Crystal; Symmetry; Case; observed; Method; Mean atomic volume [Å3/atom]
K2YInO4; P2/m, monoclinic; -; -; r2SCAN+D3(BJ); 15.1
In4B2As3Sb3; P3m1; -; -; r²SCAN; 26.7
Fr2PbCl4; I4/mmm, tetragonal; -; -; BLYP+SOC; 44.7
Pd3Cu2Ag; P-3m1, trigonal; -; -; SevenNet-0 (machine-learned potential); 14.8
Li2MnSnSe4; I-4, tetragonal; -1.5% isotropic strain within the (001) plane; -; SevenNet-l3i5 (machine-learned potential); 25.9
Ti3NbRu4; Pmmm, orthorhombic; -; -; PBEsol; 14.5
ordered Mg0.5Zn0.5O; C2/m, monoclinic; uniaxially strained by -2% along [010]; -; rigid-ion Morse (force field); 9.2
HgInBr; F-43m; -; -; SevenNet-l3i5 (machine-learned potential); 39.8
YbNi4Au; F-43m; -; -; BEEF-vdW; 14.1
SrZnBiH; P3m1; -; -; r2SCAN+SOC; 22.5
RbGe2N2I3; Pmmn, orthorhombic; -; -; PBEsol; 26.6
SrAg2GeSi; Fmm2, orthorhombic; -; -; PET-OMAD-S (machine-learned potential); 20.1
Pd4InGaAl4; C2/m, monoclinic; -; -; HSE06; 16.7
Ni2Pt2Al; C2/m; -; -; HSE06; 13.0
NaIrSe2; R-3m, rhombohedral; -; -; HSE06; 20.5
Si6GeCSn4; C2; -1.2% biaxial strain in the (001) plane; -; PBEsol; 22.2
Zn6S3SeTe2; P3m1, trigonal; -; -; Stillinger-Weber (force field); 23.3
MoTe2; P-6m2; -; MoTe2 (P63/mmc): volume = 24.96 Å³/atom (diffraction); vdW-DF3-opt2; 28.2
NaLiH4O2BrI; Pm, monoclinic; external pressure of 4 GPa; -; LDA; 12.7
hexagonal ZrO; P-62m; -; ZrO (Fm-3m): volume = 12.33 Å³/atom (diffraction); r2SCAN+rVV10; 12.8
Fe2PdAl3; P-3m1, trigonal; -; -; PBEsol; 12.2
CaIr2SiSn; I4mm, tetragonal; -; -; r²SCAN; 19.0
YVO4; P4/nbm; -; YVO4 (I41/amd): volume = 13.28 Å³/atom (diffraction); r²SCAN; 11.7
CsLuS2; R-3m, rhombohedral; -; -; r2SCAN50; 27.7
Sr3OSe2; P-3m1, trigonal; -; -; LDA; 24.1
SnGeSiO6; P312, trigonal; -3% isotropic strain within the (0001) plane; -; PBEsol; 9.3
Cd2SnGeAs4; I-42m, tetragonal; -; -; LDA; 25.8
AuInSe2; P1; -; -; r²SCAN; 27.5
Ca4SnP; P4/mmm, tetragonal; -; -; PET-MAD-S 1.6 (machine-learned potential); 31.1
Y2HfTi3Ir4; C222; +0.8% uniaxial strain along [100]; -; PBEsol; 19.4
IrAlO4; Cmmm, orthorhombic; -; -; PBEsol; 9.8
Au2Al2SeS3; Pm, monoclinic; -; -; r2SCAN+rVV10+SOC; 22.9